Simulation summary

Mg2SnSiAs4 in I-42m
functional: r²SCAN
mean atomic volume: 25.3 Å³ per atom

CO2 in P42/mnm, at 1 GPa
functional: SCAN+rVV10
mean atomic volume: 12.1 Å³ per atom
lab value: CO2 (Pa-3) at ambient pressure: volume 14.82 Å³/atom (150 K, diffraction)

gamma-GaSe in R3m, at 3 GPa
functional: HSE06+D3
mean atomic volume: 22.8 Å³ per atom
lab value: GaSe (P63/mmc) at ambient pressure: volume 24.13 Å³/atom (diffraction)

CdI2-type hafnium disulfide, [0001] axis strained uniaxially by +1%
functional: r2SCAN+D3(BJ)
mean atomic volume: 22.4 Å³ per atom

Sr2CdBi2 in Cmc21
functional: GGA-PBEsol
mean atomic volume: 34.2 Å³ per atom

Bi4Te3 in R-3m
functional: r2SCAN+D3(BJ)
mean atomic volume: 35.0 Å³ per atom

AlNbO4 in P21212, -1% biaxial strain in the (100) plane
functional: vdW-DF-cx
mean atomic volume: 10.2 Å³ per atom

Zr3TaIn2C2 in P3m1
functional: r2SCAN+rVV10
mean atomic volume: 17.4 Å³ per atom

Ti5Zn3 in Cmmm
functional: HSE
mean atomic volume: 15.9 Å³ per atom

C6H4ClNO in P21, (100) plane strained biaxially by -2%
functional: r2SCAN+D3(BJ)
mean atomic volume: 11.2 Å³ per atom

InGa6N4As3 in R3m, (0001) plane strained biaxially by -1%
functional: r²SCAN
mean atomic volume: 16.3 Å³ per atom

C2F6Hg2O6S2 in P-1, at p = 1.5 GPa
functional: optB88-vdW
mean atomic volume: 13.5 Å³ per atom
lab value: C2F6Hg2O6S2 (P-1) at ambient pressure: volume 15.53 Å³/atom (diffraction)